CHGNet 0.3.0 (machine-learned potential) run on PuCoC2 (Amm2) (remark: without LO-TO splitting) finished: highest phonon wavenumber at q = 0 (without LO–TO splitting) = 1139 1/cm
MS1 run on MgLa3Ru (Pm-3m), +1% biaxial strain in the (001) plane, other dimensions held finished: mean density of states in a window of roughly ±0.2 eV centred on EF = 0.920 states/eV per atom, strain energy per atom = 1.820 meV/atom, average of the two in-plane principal stresses (tension taken as positive) = 0.968 GPa
MACE-MPA-0 (machine-learned potential) run on Ga2B6N5P3 (P3m1) finished: C44 = 73.22 GPa, Poisson's ratio νH in the Hill approximation = 0.324, longitudinal sound velocity vl (polycrystalline) = 8.727 km/s, polycrystalline transverse sound velocity = 4.456 km/s, θD^el = 701.4 K
revTPSS run on SiO2 (Pnma) finished: volume per atom = 12.1 Å³/atom; vs measured: SiO2 (P3221): volume 12.55 Å³/atom (diffraction)
OFR2 run on Ta7Ir (Pm-3) finished: mean density of states in a window of roughly ±0.2 eV centred on EF = 0.842 states/eV per atom
PBEsol+DMFT run on Nb5Si3 (I4/mcm), at 12 GPa finished: largest long-lived d-shell local moment in the paramagnetic state = 0.065 μB, largest instantaneous d-shell moment m_inst = 1.716 μB, quasi-particle mass in units of the bare band mass = 1.087
DSH run on GeI2 (P63mc), on the lattice of GeAt2 finished: calculated Eg = 2.89 eV; vs measured: unstrained GeI2 (P-3m1): band gap 2.59 eV (optical measurement)
GGA-PBEsol run on Mn3Co4Al (Cmmm), Cmmm order with 42% unlike pairs finished: total magnetic moment per atom = 1.50 μ_B/atom
EAM (force field) run on PtAgCuAl (Pmmm) (remark: doubtful: it relaxed to a cell whose proportions differ from the given one's by over 8%; without LO-TO splitting) finished: highest phonon wavenumber at q = 0 (without LO–TO splitting) = 296 1/cm
SCAN run on Tl4CdHgSi2Te8 (P-42m) finished: reciprocal of the direction-averaged inverse hole effective mass = 0.584 m0, median of the optical transition energies = 3.490 eV
HSE run on cubic RbCdF3 finished: volume per atom = 17.7 Å³/atom
GW (G₀W₀@PBEsol) run on CuIn4AlTe8 (P-42m) finished: calculated Eg = 0.82 eV